DFT results

An As dopant on a S site in tetragonal Zn2SeS (#115) (1 in 8) was studied in DFT-PBE, where its calculated largest energy gap near the Fermi level equals 1.170 eV and its calculated electronic gap between occupied and empty levels equals 0.000 eV.
An As dopant on a Se site in tetragonal tin selenide (SnSe2) (#122) (1 in 20) was studied in DFT-PBEsol, where its calculated largest energy gap near the Fermi level equals 0.523 eV and its calculated electronic gap between occupied and empty levels equals 0.523 eV. In experiments on undoped SnSe2 (trigonal, P-3m1), the band gap is 0.97 eV (indirect).
F substituting for O (next to 1 Ge and 2 Sn) in SnGeO4 (Cmmm) (1 in 16) was studied in DFT-r2SCAN, where its calculated largest energy gap near the Fermi level equals 0.712 eV and its calculated electronic gap between occupied and empty levels equals 0.000 eV.
A neutral Mo vacancy (next to 3 S and 3 Te) in a sheet of Mo3S4Te2 (27-atom cell) was studied in DFT-HSE06, where its calculated largest energy gap near the Fermi level equals 0.677 eV and its calculated electronic gap between occupied and empty levels equals 0.424 eV.
Within DFT-HSE06, a Te dopant on a Cl site in cubic cesium hafnium chloride (Cs2HfCl6) (#225) (1 in 24) (remark: doubtful: the cells may be in different spin or electronic states, so their differences needn't come from the stated change) is found to have a calculated largest energy gap near the Fermi level of 2.144 eV and a calculated electronic gap between occupied and empty levels of 1.201 eV. Measurements on undoped Cs2HfCl6 (Fm-3m) find an optical gap of 5.6 eV (powder, photoluminescence excitation maximum of the intrinsic 375 nm emission).
Within HSE06@PBE, trigonal Zn6S5Se (#156) is found to have a calculated largest energy gap near the Fermi level of 2.514 eV and a calculated electronic gap between occupied and empty levels of 2.514 eV.
Within PBE+D3(BJ), a Cd dopant on an Al site in monoclinic Ga2AlPAs2 (#8) (under -1% of biaxial strain in the (001) plane (on the ordered crystal's own axes), 25% Cd) is found to have a calculated largest energy gap near the Fermi level of 0.949 eV and a calculated electronic gap between occupied and empty levels of 0.000 eV.
Within r2SCAN+rVV10, an Al dopant on a Sc site (site 2 of 4) in rhombohedral yttrium scandium nitride (Y3Sc4N7) (#160) (1 in 12) is found to have a calculated largest energy gap near the Fermi level of 0.383 eV and a calculated electronic gap between occupied and empty levels of 0.383 eV.
A Cs dopant on a Rb site in orthorhombic rubidium platinum sulfide (Rb2Pt3S4) (#69) (1 in 8) was studied in PBE0@PBE, where its calculated largest energy gap near the Fermi level equals 3.227 eV and its calculated electronic gap between occupied and empty levels equals 3.227 eV.
trigonal cadmium mercury sulfide (CdHgS2) (#156) was studied in HSE06@PBE, where its calculated largest energy gap near the Fermi level equals 1.101 eV and its calculated electronic gap between occupied and empty levels equals 1.101 eV.
Within HSE06@PBE, orthorhombic ZnSiN2 (#33) is found to have a calculated largest energy gap near the Fermi level of 4.668 eV and a calculated electronic gap between occupied and empty levels of 4.668 eV.
Within HSE03, a neutral Ge vacancy (site 2 of 2) in Ge2SiN4 (Cc) (28-atom cell) is found to have a calculated largest energy gap near the Fermi level of 1.434 eV, a calculated electronic gap between occupied and empty levels of 1.143 eV, a total spin moment per cell of 4 μ_B and a largest atomic spin magnetic moment of 0.584 μ_B.
Within HSEsol, a neutral Hg-on-Cd antisite in CdHgSSe (R3m) (28-atom cell) is found to have a calculated largest energy gap near the Fermi level of 0.576 eV and a calculated electronic gap between occupied and empty levels of 0.576 eV.
A P dopant on an As site in rhombohedral B2AsSb (#160) (1 in 16) was studied in HSE06@PBE, where its calculated largest energy gap near the Fermi level equals 1.264 eV and its calculated electronic gap between occupied and empty levels equals 1.264 eV.
Within HSE06@PBE, monoclinic As2Se3 (#12) is found to have a calculated largest energy gap near the Fermi level of 0.963 eV and a calculated electronic gap between occupied and empty levels of 0.963 eV. Experiment gives As2Se3 (amorphous) an optical gap of 1.76 eV (300 K, liquid quenched).
wurtzite GaAs (P63mc) was studied in DFT-PBEsol, where its calculated largest energy gap near the Fermi level equals 0.436 eV and its calculated electronic gap between occupied and empty levels equals 0.436 eV. Experimentally, GaAs (sphalerite, F-43m) has a band gap of 1.42 eV (298 K).
Within rev-vdW-DF2, a neutral S vacancy in WS2 (P63/mmc) (24-atom cell) is found to have a calculated largest energy gap near the Fermi level of 0.438 eV and a calculated electronic gap between occupied and empty levels of 0.438 eV. When undoped WS2 (P63/mmc) is measured, the band gap is 1.4 eV (bulk, indirect).
A Cd dopant on an Al site in trigonal indium gallium aluminum oxide (InGaAl2O6) (#164) (1 in 8) was studied in DFT-PBEsol, where its calculated largest energy gap near the Fermi level equals 2.068 eV and its calculated electronic gap between occupied and empty levels equals 0.000 eV.
A Zn dopant on a B site in hexagonal BaInBO3F2 (#190) (1 in 6) was studied in HSEsol, where its calculated largest energy gap near the Fermi level equals 3.927 eV, its calculated electronic gap between occupied and empty levels equals 0.000 eV, its total spin moment per cell equals 1 μ_B and its largest atomic spin magnetic moment equals 0.213 μ_B.
Within B3LYP, a neutral vacant Mg site in wurtzite MgTe (under -0.75% of biaxial strain in the (0001) plane, 36-atom cell) (remark: doubtful: the step to a band edge, which was taken from another method's bands, may not hold here) is found to have a calculated largest energy gap near the Fermi level of 2.561 eV and a calculated electronic gap between occupied and empty levels of 0.586 eV. When undoped MgTe (β, wurtzite, P63mc) is measured, the band gap is 3.49 eV (direct).
Ga substituting for Sn (site 1 of 2) in a sheet of Sn3Se2S4 (1 in 12) was studied in DFT-PBE, where its calculated largest energy gap near the Fermi level equals 1.171 eV and its calculated electronic gap between occupied and empty levels equals 0.000 eV.
Within DFT-PBE, orthorhombic hafnium zirconium oxide (HfZr3O8) (#38) is found to have a calculated largest energy gap near the Fermi level of 3.981 eV and a calculated electronic gap between occupied and empty levels of 3.981 eV.
Within PBE0@PBE, monoclinic GeSiO4 (#5) is found to have a calculated largest energy gap near the Fermi level of 6.790 eV and a calculated electronic gap between occupied and empty levels of 6.790 eV.
A neutral S interstitial in CuBiSCl2 (Cmcm) (30-atom cell) was studied in DFT (LDA), where its calculated largest energy gap near the Fermi level equals 0.667 eV and its calculated electronic gap between occupied and empty levels equals 0.667 eV. In experiments on undoped CuBiSCl2 (orthorhombic Cmcm), the band gap is 1.25 eV (powder, UV-vis-NIR diffuse reflectance).
Within DFT-PBEsol, aluminum nitride (AlN) is found to have a calculated largest energy gap near the Fermi level of 4.094 eV and a calculated electronic gap between occupied and empty levels of 4.094 eV. As measured, it has a band gap of 6.2 eV (adamantine, 300 K).
1T-SnS2 (under -1.6% of biaxial strain in the (0001) plane) was studied in PBE0, where its calculated largest energy gap near the Fermi level equals 2.897 eV and its calculated electronic gap between occupied and empty levels equals 2.897 eV. In experiments on unstrained SnS2 (hexagonal, P-3m1), the band gap is 2.3 eV.
A neutral Sn interstitial in triclinic HfZrSn4S8Se4 (#1) (36-atom cell) was studied in DFT-PBE, where its calculated largest energy gap near the Fermi level equals 0.529 eV and its calculated electronic gap between occupied and empty levels equals 0.000 eV.
Within HSE06@PBE, a Se dopant on a Cl site (next to 4 Bi, 4 Cl, 4 F and 1 Na) in tetragonal NaBiF2Cl2 (#99) (1 in 8) is found to have a calculated largest energy gap near the Fermi level of 1.756 eV, a calculated electronic gap between occupied and empty levels of 1.403 eV, a total spin moment per cell of 1 μ_B and a largest atomic spin magnetic moment of 0.319 μ_B.
Within HSE06@PBE, GeSi6 (Cm) (remark: doubtful: the k-points may have missed a band edge, or a crossing of bands) is found to have a calculated largest energy gap near the Fermi level of 1.156 eV and a calculated electronic gap between occupied and empty levels of 1.156 eV.
Within RPBE, wurtzite BeTe is found to have a calculated largest energy gap near the Fermi level of 2.942 eV and a calculated electronic gap between occupied and empty levels of 2.942 eV. Experimentally, BeTe (F-43m) has a band gap of 2.8 eV.
Within r2SCAN+rVV10, the neutral Kr interstitial in trigonal Sn3GeS4Se4 (#164) (36-atom cell) is found to have a calculated largest energy gap near the Fermi level of 0.599 eV and a calculated electronic gap between occupied and empty levels of 0.599 eV.
Within SCAN, B substituting for Ge (site 2 of 2) in SnGe2SiO8 (Imm2) (25% B) is found to have a calculated largest energy gap near the Fermi level of 2.011 eV and a calculated electronic gap between occupied and empty levels of 0.512 eV.